Calculated properties

Calculations on Mn₂Pt₃Si₂ (space group Pbam, No. 55) with GGA-PBE yield a lattice parameter a of 6.225 Å, a b lattice parameter of 8.640 Å and a lattice constant c of 3.946 Å.

Calculations on CuGaO₂ (space group Cmc2₁, No. 36) (+4.5% biaxial strain in the (010) plane, other dimensions held) with r2SCAN+rVV10 yield an electronic density of states near the Fermi level (within about 0.2 eV) of 0.363 states/eV per atom.

Calculations on Tl₂SbBi (space group P4/mmm, No. 123) (+2% uniaxial strain along [001]) with LDA yield an electronic density of states near the Fermi level (within about 0.2 eV) of 0.537 states/eV per atom, an average vF of 6.552 10⁵ m/s, an energy difference ΔE with respect to the unstrained lattice of 1.336 meV/atom and a stress along the uniaxial loading direction (positive for tension) of 0.482 GPa.

With PET-OMAD-S (machine-learned potential), we obtain for an atomically thin sheet of MoSSe (+4.8% biaxial strain in its plane) an energy difference ΔE with respect to the unstrained lattice of 59.88 meV/atom and a mean normal membrane stress (tension positive) of 6.199 N/m.

Calculations on Hf₄CN (space group P2/c, No. 13) with SevenNet-0 (machine-learned potential) (remark: without LO-TO splitting) yield a highest optical phonon frequency at Γ of 567 1/cm.

Calculations on GeHfO4 (space group P21/m) with GGA-PBEsol yield a conduction-band effective mass of 0.65 m_e.

With PBE+D3(BJ), we obtain for Bi₂OSBr₂ (space group P4̄m2, No. 115) (remark: without LO-TO splitting) a highest optical phonon frequency at Γ of 346 1/cm.

In the lab, Mn3GaN (Pm-3m) shows a volume of 11.85 Å³/atom (diffraction). With LDA, we obtain for Mn₃GaN (space group Pm3̄m, No. 221) (no spin) a cell volume per atom of 10.0 Å^3/atom.

With r2SCAN+rVV10, we obtain for La₂ScO₂ (space group I4/mmm, No. 139) (remark: doubtful: it includes the strain energy of another functional's geometry) a formation enthalpy of -2.23 eV atom⁻¹.

With r²SCAN, we obtain for SrLaFeTiO₆ (space group F4̄3m, No. 216) a largest on-site spin moment of 4.096 μ_B.

Calculations on Pb₆SnS₇ (space group R3̄m, No. 166) with GGA-PBE (remark: doubtful) yield a hole effective mass (harmonic mean over directions) of 0.129 m_e.

Calculations on rock-salt HfC (+3% biaxial strain in the (110) plane) with r²SCAN yield an electronic density of states near the Fermi level (within about 0.2 eV) of 0.121 states/eV per atom, an energy difference ΔE with respect to the unstrained lattice of 36.88 meV/atom and an average in-plane stress (σxx + σyy)/2 (tensile > 0) of 15.44 GPa.

Calculations on InGaO₃ (space group Cm, No. 8) with GGA-PBE yield a conduction-band effective mass of 0.18 m_e.

With GGA-PBEsol, we obtain for SrHfSb₂S₂ (space group P4mm, No. 99) (remark: doubtful: it includes the strain energy of another functional's geometry) a formation enthalpy of -1.03 eV atom⁻¹.

Calculations on a sheet of WMoSe2Te2 with PET-OMAD-S (machine-learned potential) yield a formation enthalpy of -0.34 eV atom⁻¹.

Calculations on NbSiC2 (space group R3m) with PET-OMat-S (machine-learned potential) yield a G_VRH of 79.20 GPa, an isotropic Young's modulus in the Voigt–Reuss–Hill (VRH) scheme of 207.8 GPa, a C11 of 326.3 GPa, a C12 of 108.7 GPa, a C13 of 101.1 GPa and a C33 of 383.3 GPa.